First-principles data

Compound & Space group & Case & experiment & Theory & Remark & Result \\
\hline
ordered Hf0.6Zr0.4N & Immm, No. 71 & neutral V_N (site 2 of 3), 30-site supercell & - & PBEsol & - & avg. 1NN radial relaxation around the defect (+ outward, − inward) 0.041 Å; maximum displacement of a host atom from its unrelaxed position 0.050 Å \\
KSb2 & C2/m, No. 12 & - & - & HSE06@PBE & - & computed electronic band gap 0.65 eV \\
BiIn2Ag3O6 (010) surface & C2/m, No. 12 & 5.1 Å thick film & - & r2SCAN & - & EA 3.51 eV \\
NbO & Pm-3m, No. 221 & Bi_Nb, 1 of 12 replaced & - & r2SCAN & - & density of states within about 0.4 eV of the Fermi energy 0.352 states/eV per atom \\
CuCd2ScS4 & I-42m & - & - & PBE & - & computed electronic band gap 1.28 eV \\
Al6ZnAgHf4 & C2/m, No. 12 & - & - & PBEsol & - & density of states within about 0.4 eV of the Fermi energy 0.560 states/eV per atom \\
WMoS4 & P-6m2 & neutral Mo interstitial, under -3% of biaxial strain in the (0001) plane, 24-atom cell, from the pure elements & - & PBE+D3(BJ) & - & energy of formation 2.60 eV \\
rutile VO2 & P42/mnm & (100) surface, 9.1 Å film & - & PBE & - & density of states within about 0.2 eV of the Fermi energy 0.385 states/eV per atom; degree of spin polarisation around E_F 98.92 %; largest atomic spin magnetic moment 1.343 Bohr magnetons \\
Cr2Nb2CN (010) surface & P2_1/m, No. 11 & 6.1 Å thick film & - & r2SCAN & - & work function Φ 3.74 eV \\
GeSe2O6 & P21/c & - & - & r2SCAN & - & V/N 14.2 Å³ per atom \\
ordered Al0.5Ga0.5As & P4/mmm, No. 123 & Zn_Al, 1 of 8 replaced & - & SevenNet-0 (machine-learned potential) & - & ΔE_sub 0.27 eV \\
NiPtSi2 (010) surface & Pmc2_1, No. 26 & 17.6 Å thick film & - & PBEsol & - & computed electronic band gap 0.00 eV \\
Sn4Ni3Co3Te3S & Cm, No. 8 & - & - & SevenNet-l3i5 (machine-learned potential) & - & G_VRH 23.47 GPa; VRH Young's modulus 61.36 GPa; max. Γ phonon freq. (computed cell) 371.4 cm⁻¹ \\
MoTiC (11-20) surface & P3m1, No. 156 & 4.5 Å thick film & - & PET-OMAD-S (machine-learned potential) & - & surface formation energy 3.25 J/m^2 \\
NbWMo2S8 & Pmm2 & neutral W interstitial, 24-atom cell & - & optB88-vdW & - & density of states within about 0.4 eV of the Fermi energy 0.216 states/eV per atom \\
α-quartz GeO2 (0001) surface & - & 5.7 Å thick film & - & r2SCAN+SOC & doubtful: it includes the strain energy of another functional's geometry & surface formation energy 1.92 J/m^2 \\
Bi2Sb2SeTe5 & Pm & sheet, 1 layer & - & vdW-DF-cx & - & harmonic mean of the directional hole effective masses 0.249 mₑ \\
rhombohedral WS2 & - & sheet, 2 monolayers & WS2 (R3m): optical gap 2.12 eV (nanostructure, 1 layer, 12 K, reflection contrast) & PW91 & - & computed electronic band gap 1.37 eV \\
ordered YSc1.5In0.5N3 & Cm, No. 8 & neutral N_i, 24-atom supercell, referenced to the pure elements & - & PET-OMat-S (machine-learned potential) & - & energy of formation 2.65 eV \\
rutile TiO2 & P42/mnm & (110) surface, 9.7 Å film & TiO2 (rutile, P42/mnm): mean surface energy 2.2 J/m² (calorimetry) & PBEsol & doubtful: it includes the strain energy of another functional's geometry & surface formation energy 0.96 J/m^2 \\
NbSi2 & - & (0001) film, about 9 Å thick, with tantalum in place of the outermost niobium & - & PBEsol & - & work function Φ 4.22 eV \\
AlNaSi (100) surface & P4/nmm, No. 129 & 8.2 Å thick film & - & PBE+D3(BJ) & - & ionization potential (IP) 3.47 eV \\
NbTiCN (010) surface & C2/m, No. 12 & 6.1 Å thick film & - & PBEsol & - & surface formation energy 3.16 J/m^2 \\
ZnHgCdS3 & P3m1, No. 156 & neutral V_Zn (site 1 of 2), 36-site supercell & - & BLYP & doubtful: the moment doesn't fit the electron count, so bands are partly filled on this k-mesh & net magnetic moment of the simulation cell (spin only) 1.414 Bohr magnetons; largest atomic spin magnetic moment 0.185 Bohr magnetons \\